Computed values

[HSE06@PBE] MgZn3Cl8 (space group P1), Br atom occupying a Cl lattice site (site 4 of 8), sublattice concentration 1/16: computed widest band gap in the vicinity of the Fermi level = 5.455 eV, computed energy of the lowest unoccupied state relative to the highest occupied state = 5.455 eV
[HSE06@PBE] monoclinic lanthanum orthotantalate: computed widest band gap in the vicinity of the Fermi level = 5.378 eV, computed energy of the lowest unoccupied state relative to the highest occupied state = 5.378 eV
[rev-vdW-DF2] WMoSe2Te2 (space group P3m1), neutral Cu interstitial, 24-atom cell: computed widest band gap in the vicinity of the Fermi level = 0.291 eV, computed energy of the lowest unoccupied state relative to the highest occupied state = 0.000 eV
[PBE] trisodium arsenide (space group P63/mmc), neutral Na-on-As antisite defect, periodic cell with 24 atoms: computed widest band gap in the vicinity of the Fermi level = 0.774 eV, computed energy of the lowest unoccupied state relative to the highest occupied state = 0.000 eV
[r2SCAN+rVV10] CuAu-ordered copper indium selenide, Pb atom occupying an In lattice site, sublattice concentration 1/8: computed widest band gap in the vicinity of the Fermi level = 0.423 eV, computed energy of the lowest unoccupied state relative to the highest occupied state = 0.000 eV; vs lab value: undoped CuInSe2 (chalcopyrite, I-42d): band gap 1.02 eV (approximate)
[HSE06@PBE] M'-yttrium orthotantalate: computed widest band gap in the vicinity of the Fermi level = 5.940 eV, computed energy of the lowest unoccupied state relative to the highest occupied state = 5.940 eV; vs lab value: optical gap 5.1 eV (at an unstated temperature, from absorption and luminescence, on a powder)
[PBE] WMoO6 (space group P4mm), Ta atom occupying a Mo lattice site, sublattice concentration 1/4: computed widest band gap in the vicinity of the Fermi level = 0.595 eV, computed energy of the lowest unoccupied state relative to the highest occupied state = 0.000 eV
[PW91] zinc-blende SiGe (remark: doubtful: the k-points may have missed a band edge, or a crossing of bands): computed widest band gap in the vicinity of the Fermi level = 0.678 eV, computed energy of the lowest unoccupied state relative to the highest occupied state = 0.678 eV; vs lab value: Si0.5Ge0.5 (alloy, amorphous): optical gap 1.43 eV (film, hydrogenated a-Si,Ge:H, about 50 at.% Ge, magnetron sputtered, Tauc plot)
[LDA] GaBNP (space group P-6m2): computed widest band gap in the vicinity of the Fermi level = 0.237 eV, computed energy of the lowest unoccupied state relative to the highest occupied state = 0.237 eV
[HSE06@PBE] Zn2SSe (space group P3m1), Mg atom occupying a Zn lattice site (next to 3 S and 1 Se), +3% (0001) epitaxial strain, dopant fraction 1/18: computed widest band gap in the vicinity of the Fermi level = 2.505 eV, computed energy of the lowest unoccupied state relative to the highest occupied state = 2.505 eV
[PBEsol] Na2MoO4 (space group I41/amd): computed widest band gap in the vicinity of the Fermi level = 4.449 eV, computed energy of the lowest unoccupied state relative to the highest occupied state = 4.449 eV; vs lab value: Na2MoO4 (Fd-3m): optical gap 4.57 eV (absorption edge from [F(R)hv]^2 plot, UV-Vis diffuse reflectance)
[HSE06] MgCuO2 (space group P21/m), N atom occupying an O lattice site (site 4 of 4), 12.5% N-doped (remark: doubtful: a missing or small moment may come from starting with too little spin, or none): computed widest band gap in the vicinity of the Fermi level = 0.533 eV, computed energy of the lowest unoccupied state relative to the highest occupied state = 0.000 eV, cell spin magnetic moment = 1 Bohr magnetons, largest single-site spin moment (m_max) = 0.726 Bohr magnetons
[PBEsol] MgZn5S6 (space group P3m1), Ga atom occupying a Zn lattice site (site 4 of 5), 20% Ga-doped: computed widest band gap in the vicinity of the Fermi level = 1.179 eV, computed energy of the lowest unoccupied state relative to the highest occupied state = 0.000 eV
[HSE06] Ba2SrTi3O9 (space group Amm2), N atom occupying an O lattice site (site 3 of 5), 11.1% N-doped (remark: doubtful): computed widest band gap in the vicinity of the Fermi level = 1.642 eV
[SCAN] zinc-blende gallium(III) nitride (space group F-43m), Ge atom occupying a Ga lattice site, sublattice concentration 1/16: computed widest band gap in the vicinity of the Fermi level = 1.920 eV, computed energy of the lowest unoccupied state relative to the highest occupied state = 0.000 eV; vs lab value: undoped GaN (zincblende, F-43m): band gap 3.23 eV (direct, modulated photoreflectance)
[LDA] InAlN2 (space group Cm), S atom occupying a N lattice site (site 6 of 6), sublattice concentration 1/18: computed widest band gap in the vicinity of the Fermi level = 1.127 eV, computed energy of the lowest unoccupied state relative to the highest occupied state = 0.000 eV; vs lab value: Al0.5In0.5N (alloy, wurtzite, P63mc): optical gap 2.56 eV (film, sputtered on sapphire, degenerate n-type 10^20-10^21 cm-3, Burstein-Moss shifted)
[LDA] K8Ta4Sb4O23N (space group P4mm): computed widest band gap in the vicinity of the Fermi level = 1.587 eV, computed energy of the lowest unoccupied state relative to the highest occupied state = 0.000 eV
[r2SCANh] SiGe5N8 (space group Pm), Ce substituting for Ge (site 3 of 5), 10% Ce: computed widest band gap in the vicinity of the Fermi level = 2.591 eV, computed energy of the lowest unoccupied state relative to the highest occupied state = 2.591 eV
[r2SCAN] Sn3SiC4 (space group P-43m): computed widest band gap in the vicinity of the Fermi level = 1.999 eV, computed energy of the lowest unoccupied state relative to the highest occupied state = 1.999 eV
[LAK] sodium rhenate(VII) (space group C2/c), neutral Na-site vacancy, periodic cell with 24 atoms: computed widest band gap in the vicinity of the Fermi level = 3.876 eV, computed energy of the lowest unoccupied state relative to the highest occupied state = 0.000 eV
[PBEsol] aluminium antimonide, neutral Al-site vacancy, periodic cell with 32 atoms (remark: doubtful: the moment doesn't fit the electron count, so bands are partly filled on this k-mesh): computed widest band gap in the vicinity of the Fermi level = 0.843 eV, computed energy of the lowest unoccupied state relative to the highest occupied state = 0.000 eV; vs lab value: undoped AlSb (F-43m): band gap 1.6 eV (300 K)
[HSEsol] GeSiO4 (space group C2221): computed widest band gap in the vicinity of the Fermi level = 6.268 eV, computed energy of the lowest unoccupied state relative to the highest occupied state = 6.268 eV
[B3LYP] InAlSb2 (space group P-4m2): computed widest band gap in the vicinity of the Fermi level = 1.917 eV, computed energy of the lowest unoccupied state relative to the highest occupied state = 1.917 eV
[HSE06] ScInAlN3 (space group P3m1), neutral Al-site vacancy, periodic cell with 24 atoms (remark: doubtful: the moment doesn't fit the electron count, so bands are partly filled on this k-mesh): computed widest band gap in the vicinity of the Fermi level = 1.318 eV, computed energy of the lowest unoccupied state relative to the highest occupied state = 0.000 eV, cell spin magnetic moment = 1.999 Bohr magnetons, largest single-site spin moment (m_max) = 0.439 Bohr magnetons